Computed values

Within PBE, Ga₂Au₂U (I4/mmm) is found to have a volume of 21 Å³ per atom.

GaTi₃ (I4/mmm) was studied in r2SCAN, where its volume equals 16 Å³ per atom. Measurements on GaTi3 (P63/mmc) find a volume of 16.54 Å³/atom (diffraction).

LiSnF3 (R-3) was studied in HSE06+D3, where its volume equals 15 Å³ per atom.

TbB2C2 (P4/mbm) was studied in PBE, where its volume equals 10 Å³ per atom. Experimentally, it has a volume of 10.29 Å³/atom (diffraction).

Within r2SCAN+rVV10, palladium diselenide (P2/m) (nonmagnetic calculation) is found to have a volume of 24 Å³ per atom. In the lab, PdSe2 (Pbca) shows a volume of 21.20 Å³/atom (diffraction).

Within r2SCAN, NbOsLi₂O₆ (R-3) is found to have a volume of 11 Å³ per atom.

Within r2SCAN, Sn₃NiLa (Pm-3m) is found to have a volume of 25 Å³ per atom.

Within r2SCAN+U, FeCoK₂O₄ (I-4) is found to have a volume of 15 Å³ per atom.

Within r2SCAN+U, LiSbSiO4 (P1) is found to have a volume of 13 Å³ per atom.

Be₂EuP₂ (P-3m1) was studied in r2SCAN, where its volume equals 17 Å³ per atom.

Within PBE, manganic oxide (R-3) is found to have a volume of 10 Å³ per atom. In the lab, Mn2O3 (Ia-3) shows a volume of 10.48 Å³/atom (diffraction).

Within r2SCAN+U, MnCuCs₂F₆ (I4/mmm) is found to have a volume of 16 Å³ per atom.

Within PBE, potassium manganate(V) (Pmn2₁) is found to have a volume of 21 Å³ per atom.

AlCsTe₂ (I4/mcm) was studied in r2SCAN+rVV10, where its volume equals 37 Å³ per atom.

EuNa₃Cl₆ (R-3) was studied in r2SCAN, where its volume equals 27 Å³ per atom.

SnCoY (F-43m) was studied in r2SCAN, where its volume equals 23 Å³ per atom.

Within r2SCAN, Nb2SnC MAX phase (P63/mmc) is found to have a volume of 16 Å³ per atom.

Fe₄Ni₃Li₄O₁₁ (I4mm) was studied in r2SCAN+U, where its volume equals 9 Å³ per atom.

OsMnCa₂O₆ (P2₁/m) was studied in r2SCAN, where its volume equals 11 Å³ per atom.

Within r2SCAN+rVV10, K2Ti(BO3)2 (P-3m1) is found to have a volume of 13 Å³ per atom.

Within PBE, SnNi₂Lu₆ (Immm) is found to have a volume of 24 Å³ per atom. When SnNi2Lu6 (Immm) is measured, the volume is 22.88 Å³/atom (diffraction).

EuCsF₃ (Pm-3m) was studied in r2SCAN+rVV10, where its volume equals 21 Å³ per atom.

PtLaSb₂ (P4/nmm) was studied in r2SCAN, where its volume equals 26 Å³ per atom.

Within r2SCAN, AuAgCs₂Cl₆ (I4/mmm) is found to have a volume of 30 Å³ per atom. Measurements on it find a volume of 29.98 Å³/atom (diffraction).